DFT results

formula  symmetry  case  theory  remark  result  experimental value
GdIrCu  #74  Mössbauer hyperfine parameters of 193Ir  r²SCAN  -  quadrupole splitting (Ir) -5.07 mm/s; field gradient Vzz (Ir) -31.4 ×10²¹ V/m²; field gradient's asymmetry (Ir) 0.55  -
Rb2KPa3S8  R3m  -  HSE06  -  sizes of the largest moments within atomic spheres (Pa) 0.90 μB  -
Ti₂MoMn₃  #123  -  r²SCAN  -  energy above hull 93 meV/atom  -
PdSn₄/ZnSe(110) interface  -  -  r²SCAN  -  interface energy 0.65 J/m²  -
Ni4AuGa3  P4/mmm  -  r²SCAN  -  quadrupole coupling size (Au) 127 MHz; highest NQR line (Au) 63.3 MHz  -
HfNbCr  #74  -  r²SCAN  -  Neel temperature 587 K; mean field temperature 1110 K; Curie Weiss temperature -1070 K; magnon bandwidth 447 meV; fastest magnon speed 150 km/s; slowest magnon speed 83 km/s  -
CrSiTe₃  #148  -  r2SCAN + SOC  -  orbital moments (spins along c, Cr) 0.006 μB; orbital moments (spins along c, Te) 0.007 μB; orbital moments (spins along a, Te) 0.015 μB  -
PbBi₂Te₄/MoTe₂ heterobilayer  -  -  r2SCAN+rVV10 with HSE06 band edges  unreliable, as it has next to no gap  electron barrier from the lower sheet into the upper -1.280 eV  -
AlVO₄  #12  aluminum on the vanadium site, under the most favorable growth conditions for the defect  r2SCAN with HSE06 band edges  -  formation energy with Fermi level at valence band top (charge +1) 2.01 eV; formation energy with Fermi level at valence band top (charge -1) 5.05 eV; formation energy with Fermi level at valence band top (charge -2) 7.36 eV  -
Y₂Pt₃AuSn₄  #115  -  r²SCAN  -  field gradient Vzz (Au) -6.55 ×10²¹ V/m²; field gradient's asymmetry (Au) 0.00; quadrupole coupling size (Au) 86.6 MHz; highest NQR line (Au) 43.3 MHz  -
Hg₂CdTe₂Se  #36  -  r2SCAN+rVV10  -  rms displacement at 298 K (Te, a) 0.151 Å; rms displacement at 298 K (Te, b) 0.157 Å; rms displacement at 298 K (Te, c) 0.156 Å; rms displacement at 298 K (Se, a) 0.154 Å; rms displacement at 298 K (Se, b) 0.141 Å; rms displacement at 298 K (Se, c) 0.135 Å  -
MgRuPtSn  #47  -  r²SCAN  -  field gradient Vzz (Pt) 20.9 ×10²¹ V/m²; field gradient's asymmetry (Pt) 0.49  -
K₂CaSi₂O₅(CO₃)  #182  at T = 300 K  r²SCAN  -  frequency below which heat is carried in 100 nm grains (50%) 141 cm-1  -
Ca₂Pt₃AuZn₄  #115  Mössbauer hyperfine parameters of 197Au  r²SCAN  -  quadrupole splitting (Au) 2.24 mm/s; field gradient Vzz (Au) 21.1 ×10²¹ V/m²; field gradient's asymmetry (Au) 0.00  -
double perovskite Ba₂YSbO₆  -  barium on the yttrium site, under the most favorable growth conditions for the defect  r2SCAN with HSE06 band edges  further charges may be stable  formation energy with Fermi level at valence band top (charge -1) 3.21 eV  -
kyawthuite (BiSbO₄)  -  -  revTPSS  -  lattice constant a 12.034 Å; lattice constant b 4.943 Å; lattice constant c 5.492 Å; cell angle β 106.06 degrees  b = 4.878 Å (single crystal, single-crystal XRD, on the paper's own axes)
NiSb₂(010) [Pnnm] on top of Gd₃NbO₇(100) [Cmcm]  -  -  r2SCAN+rVV10  -  interface dipole 2.31 eV  -
Zr₂CoPdZn  #11  -  r²SCAN  -  universal anisotropy index 1.8  -
DyNiSb  #216  -  r²SCAN  -  electron polaron mass 0.72 m_e  -
La4IrAsTe2  P2/m  -  r2SCAN+rVV10  metallic, and in good metals electrons carry most of the heat  longitudinal sound speed 3.57 km/s; transverse sound speed 1.76 km/s; mean sound speed 1.97 km/s; Debye temperature 186 K; minimum lattice thermal conductivity 0.40 W/(m K)  -
B₂O₃-II  -  germanium substituting for boron, under the most favorable growth conditions for the defect  r2SCAN with HSE06 band edges  further charges may be stable  formation energy with Fermi level at valence band top (charge +1) -1.08 eV  -
Ti6AuAs2  P-62m  197Au Mössbauer spectrum  r²SCAN  -  quadrupole splitting (Au) 2.37 mm/s; field gradient Vzz (Au) 22.3 ×10²¹ V/m²; field gradient's asymmetry (Au) 0.00  -
SmMoO₄Cl  #12  -  r²SCAN  -  rms displacement at 298 K (Sm, a) 0.084 Å; rms displacement at 298 K (Sm, b) 0.089 Å; rms displacement at 298 K (Sm, c) 0.082 Å; rms displacement at 298 K (Mo, a) 0.081 Å; rms displacement at 298 K (Mo, b) 0.098 Å; rms displacement at 298 K (Mo, c) 0.076 Å  -
Sc₅Co₂Te  #140  -  r²SCAN  -  spin wave stiffness 482 meV Å²; exchange stiffness 1.2 pJ/m  -